DFT results

trigonal C3 Ge3 Si2 (space group P3m1, no. 156), neutral antisite germanium on the silicon sublattice (GeSi) (site 1 of 2), simulation box of 32 atoms; GGA-PBE; mean outward shift of the defect site's first shell of neighbours 0.051 Å; largest shift of a host atom 0.058 Å
tetragonal As1 Be1 Li1 (space group P4/nmm, no. 129), neutral beryllium vacancy defect (VBe), 48-atom supercell, referenced to the pure elements; DFT-LDA (remark: doubtful: it includes the strain energy of another functional's geometry); formation energy 1.32 eV
tetragonal Cd1 Mg1 Te2 (space group P-4m2, no. 115); RPBE; volume 37.1 Å³ per atom
NiAs-type IrSn(11-20), thickness t = 8.1 Å; GGA-PBEsol (remark: doubtful: it includes the strain energy of another functional's geometry); surface energy 1.63 J/m²
KNbO3 (space group R-3); GGA-PBEsol (remark: doubtful: it includes the strain energy of another functional's geometry); formation energy -2.57 eV per atom; vs observed: KNbO3 (orthorhombic perovskite, Amm2): formation enthalpy -1336 kJ/mol (powder, 298 K, oxide melt solution calorimetry with thermochemical cycle)
monoclinic Ni1 Pd1 Si2(0 1 0) (space group P2<sub>1</sub>/m, no. 11), thickness t = 10.2 Å; GGA-PBE; surface energy 1.57 J/m²
zinc blende InSb(1 1 0) (space group F-43m, no. 216), thickness t = 4.7 Å; GGA-PBE; mean distance to the nearest neighbour 2.827 Å; distance between the film's outermost nuclei 2.990 Å; shortest distance between two atoms 2.827 Å
CuAu-I-type Ga<sub>2</sub>SbAs; DFT-LDA; volume 24.9 Å³ per atom
Cu3Al (space group P4/mmm), neutral Al-on-Cu antisite (site 2 of 2), 32-atom cell; GGA-PBE; mean outward shift of the defect site's first shell of neighbours 0.020 Å; largest shift of a host atom 0.099 Å
hexagonal Se1 V1(10-10) (space group P6<sub>3</sub>/mmc, no. 194), thickness t = 15.8 Å; GGA-PBEsol; surface energy 0.81 J/m²
InSi19C20 (space group R3m); GGA-PBE; lattice constant a 6.230 Å; lattice constant c 38.41 Å
CdZnSSe (space group Pmm2), neutral S vacancy, under +0.75% of biaxial strain in the (100) plane ({100} on the underlying tetragonal axes), 32-atom cell; GGA-PBEsol; mean outward shift of the defect site's first shell of neighbours -0.099 Å; largest shift of a host atom 0.682 Å
ilmenite-type ZnTiO<sub>3</sub>; GGA-PBE; lattice constant a 5.122 Å; lattice constant c 14.07 Å; vs observed: a = 5.078, c = 13.924 Å (single crystal, single-crystal X-ray diffraction)
trigonal Ga1 In1 N2 (space group P3m1, no. 156), phosphorus-on-nitrogen substitution (PN) (site 3 of 6), substituted fraction x = 1/18; PW91 (remark: doubtful: it includes the strain energy of another functional's geometry); substitution energy 0.63 eV
gamma-InSe, free-standing 2D crystal, 2L; HSE06@PBE; calculated band gap 1.61 eV; vs observed: InSe (R3m): optical gap 2.84 eV (nanostructure, 1 layer, 300 K, Photoluminescence)
trigonal Mo1 N2 W1(11-20) (space group P3m1, no. 156), thickness t = 8.7 Å; GGA-PBE (remark: doubtful: it includes the strain energy of another functional's geometry); surface energy 1.19 J/m²